DFT results

Q: What does r2SCAN+U give for trigonal Sc2MoO6 in P321?
A: The calculated least direct gap is 2.88 eV.

Q: What does HSE06 give for orthorhombic caesium tungstate (Cs2WO4) in Pnma?
A: The calculated least direct gap is 6.56 eV.

Task: estimate the HSE06 result for monoclinic TaSbO4 in C2/c.
Answer: calculated least direct gap 3.54 eV
In the lab, TaSbO4 (Pna21) shows a band gap of 3.7 eV (powder, diffuse reflectance).

Q: What does HSE06 give for monoclinic Rb2SrGeO4 in P2_1/m?
A: The calculated least direct gap is 4.80 eV.

Task: estimate the HSE06 result for trigonal lead(II) metavanadate (PbV2O6) in P-3.
Answer: calculated least direct gap 3.33 eV
In experiments on PbV2O6 (Pnma), the band gap is 2.6 eV.

Q: What does PBEsol give for monoclinic Sb2Se2S in P2_1/m?
A: The calculated least direct gap is 0.72 eV.
In the lab, Sb2Se2S (alloy, Pnma) shows a band gap of 1.25 eV (nanostructure, optical absorption).

Task: estimate the HSE06 result for Ruddlesden-Popper dibarium stannate.
Answer: calculated least direct gap 4.82 eV

Task: estimate the r2SCAN result for Lu6Be5F28 in I-4m2.
Answer: calculated least direct gap 7.54 eV

Task: estimate the HSE06 result for tetragonal LiTh3AsO5 in P4/nmm.
Answer: calculated least direct gap 1.60 eV

Q: What does HSE06 give for NaTl2BiF6 in Fm-3m?
A: The calculated least direct gap is 4.93 eV, the density is 6.70 g/cm³ and the energy above competing phases is 24 meV/atom.

Task: estimate the HSE06 result for rhombohedral Rb2Ge2O5 in R32.
Answer: calculated least direct gap 5.07 eV

Q: What does HSE06 give for trigonal LuCuSe2 in P3m1?
A: The calculated least direct gap is 2.43 eV.

Q: What does HSE06 give for CaGa2As2 in R-3m?
A: The calculated least direct gap is 0.46 eV.

Task: estimate the HSE06 result for TlBiF6 in R-3.
Answer: calculated least direct gap 3.12 eV

Task: estimate the r2SCAN result for LaTiNbO6 in P212121.
Answer: calculated least direct gap 3.44 eV

Task: estimate the r2SCAN result for L21 Fe2VAl.
Answer: calculated least direct gap 0.45 eV